Calculated properties

| Formula | Symmetry | Case | Method | Result | experimental value |
|---|---|---|---|---|---|
| SrCu$_2$O$_2$ | I4$_1$/amd | +2% biaxial strain in the (001) plane | PBE | unit-cell parameter a 5.655 Å; cell length c 9.750 Å; theoretical density 5.255 g/cc; mean nearest-neighbour distance 1.980 Å; minimum first-shell distance around Cu 1.865 Å; longest Cu bond length in the first coordination shell 1.865 Å | unstrained SrCu2O2 (I41/amd): a = 5.48, c = 9.82 Å, density = 5.51 g/cm³ (single crystal, direct density measurement) |
| KLaRu2O6 | I-42m | +1.5% biaxial strain in the (001) plane | r2SCAN | unit-cell parameter a 5.598 Å; cell length c 7.896 Å; theoretical density 6.391 g/cc; mean nearest-neighbour distance 2.108 Å; minimum first-shell distance around Ru 1.974 Å; longest Ru bond length in the first coordination shell 2.012 Å | - |
| Ga$_2$SeS | R3m | - | PBE+D3(BJ) | unit-cell parameter a 3.682 Å; cell length c 46.78 Å; theoretical density 4.544 g/cc; mean nearest-neighbour distance 2.407 Å | - |
| W$_3$MoS$_8$ | P$\bar{6}$m2 | - | PBE+D3(BJ) | unit-cell parameter a 3.152 Å; cell length c 24.22 Å; theoretical density 7.203 g/cc; mean nearest-neighbour distance 2.406 Å; minimum first-shell distance around W 2.407 Å; longest W bond length in the first coordination shell 2.407 Å | - |
| MgLa$_2$O$_4$ | I4/mmm | -0.8% biaxial strain in the (001) plane | r2SCAN | unit-cell parameter a 3.857 Å; cell length c 12.59 Å; theoretical density 6.490 g/cc; mean nearest-neighbour distance 2.133 Å; minimum first-shell distance around O 1.928 Å; longest O bond length in the first coordination shell 2.344 Å | - |
| Zr$_2$IrAuSn$_2$ | R3m | - | PBEsol | unit-cell parameter a 4.509 Å; cell length c 22.02 Å; theoretical density 10.39 g/cc; mean nearest-neighbour distance 2.704 Å | - |
| MoSi2-type Hf$_2$Cu | I4/mmm | - | PBEsol | unit-cell parameter a 3.137 Å; cell length c 10.98 Å; theoretical density 12.92 g/cc; mean nearest-neighbour distance 2.802 Å | a = 3.17, c = 11.133 Å (MoSi2 type) |
| Pb3HfSn2O9 | P4/mmm | at 2.5 GPa | PBE | unit-cell parameter a 4.122 Å; cell length c 12.29 Å; theoretical density 9.397 g/cc; mean nearest-neighbour distance 2.221 Å; minimum first-shell distance around Sn 2.037 Å; longest Sn bond length in the first coordination shell 2.061 Å | - |
| GeSi$_3$ | P2$_1$/m | - | r2SCAN | unit-cell parameter a 6.697 Å; unit-cell edge length b 3.868 Å; cell length c 12.79 Å; theoretical density 3.146 g/cc; mean nearest-neighbour distance 2.366 Å; lattice parameter β (conventional cell) 90.01 degrees | - |
| Cs$_4$SnS$_4$ | P$\bar{4}$3m | - | PBEsol | unit-cell parameter a 6.925 Å; theoretical density 3.893 g/cc; mean nearest-neighbour distance 2.888 Å; minimum first-shell distance around Cs 3.481 Å; longest Cs bond length in the first coordination shell 3.628 Å | - |
| InCu$_3$O$_2$ | P2 | -1.2% uniaxial strain along [100] | PBE | unit-cell parameter a 4.595 Å; unit-cell edge length b 4.413 Å; cell length c 9.758 Å; theoretical density 5.780 g/cc; mean nearest-neighbour distance 1.943 Å; minimum first-shell distance around In 2.421 Å | - |
| Ta$_2$Nb$_3$N$_5$ | Cm | -2% biaxial strain in the (001) plane | PBE | unit-cell parameter a 12.39 Å; unit-cell edge length b 2.898 Å; cell length c 5.953 Å; theoretical density 11.09 g/cc; mean nearest-neighbour distance 2.193 Å; minimum first-shell distance around Nb 2.195 Å | - |
| HfTaTi2O8 | Pmmm | +0.5% biaxial strain in the (001) plane | r2SCAN | unit-cell parameter a 3.091 Å; unit-cell edge length b 6.661 Å; cell length c 6.689 Å; theoretical density 7.030 g/cc; mean nearest-neighbour distance 2.005 Å; minimum first-shell distance around Ti 1.989 Å | - |
| In3GaO6 | R32 | +0.75% biaxial strain in the (10-10) plane | PBEsol | unit-cell parameter a 5.375 Å; cell length c 28.75 Å; theoretical density 7.016 g/cc; mean nearest-neighbour distance 2.056 Å; minimum first-shell distance around In 2.104 Å; longest In bond length in the first coordination shell 2.311 Å | - |
| ScCu$_2$InO$_4$ | P$\bar{3}$m1 | +2% biaxial strain in the (0001) plane | PBEsol | unit-cell parameter a 3.318 Å; cell length c 11.28 Å; theoretical density 5.420 g/cc; mean nearest-neighbour distance 1.897 Å; minimum first-shell distance around Sc 2.142 Å; longest Sc bond length in the first coordination shell 2.142 Å | - |
| Co$_3$Pd | Imm2 | no spin | PBE | unit-cell parameter a 2.577 Å; unit-cell edge length b 8.257 Å; cell length c 4.390 Å; theoretical density 10.07 g/cc; mean nearest-neighbour distance 2.485 Å | - |